Simulation summary

HSE06@PBE run on ordered Mg₀.₅Zn₀.₅O (space group P-6m2, #187), at p = 3 GPa finished: computed minimum direct band gap = 3.933 eV; vs measured: Mg0.5Zn0.5O (alloy, P63mc): band gap 4.5 eV (film)
HSE06 run on cesium tellurate (Cs₂TeO₄) (space group I-42m, #121) finished: computed minimum direct band gap = 4.896 eV
HSE06 run on LuSbS₄ (space group C2/c, #15) finished: computed minimum direct band gap = 1.375 eV
DD-r2SCANH run on ZrTiGe₂O₈ (space group Immm, #71) finished: computed minimum direct band gap = 3.847 eV
HISS run on YAl3O6 (space group R3), +2.25% uniaxial strain along [0001], other dimensions held finished: computed minimum direct band gap = 8.206 eV, strain energy = 4.931 meV atom⁻¹, uniaxial stress (tension positive) = 7.383 GPa
HSE06 run on RbBrF₂ (space group P6₃/mmc, #194) finished: computed minimum direct band gap = 4.619 eV
HSE06+D3 run on YSI (space group Pmmn, #59) finished: computed minimum direct band gap = 3.670 eV
AM05 run on InB3N4 (space group Cm), -0.5% biaxial strain in the (001) plane finished: computed minimum direct band gap = 0.526 eV
PBEsol run on YSH (space group P6₃/mmc, #194) finished: computed minimum direct band gap = 1.808 eV
HSE06 run on AlB₃N₄ (space group Cm, #8), under uniaxial strain of +1.6% in the [100] direction finished: computed minimum direct band gap = 4.387 eV
HSE06 run on YTiNO₂ (space group I2₁2₁2₁, #24) finished: computed minimum direct band gap = 2.772 eV
r2SCAN0 run on Sn₄SSe₂Te (space group C2/m, #12) finished: computed minimum direct band gap = 0.219 eV
rVV10 run on Ac₃H₃I₂ClBr₃ (space group Cm, #8) finished: computed minimum direct band gap = 3.715 eV
HSEsol run on Ca₂MoO₅ (space group C2, #5), at p = 6 GPa finished: computed minimum direct band gap = 4.720 eV
HSE06 run on Hg3Zn3Se4Te2 (space group Cm), at 1.5 GPa finished: computed minimum direct band gap = 0.844 eV
HSE06 run on ordered Ge₀.₅Si₀.₅O₂ (space group I4₁md, #109), under uniaxial strain of +2% in the [110] direction finished: computed minimum direct band gap = 5.239 eV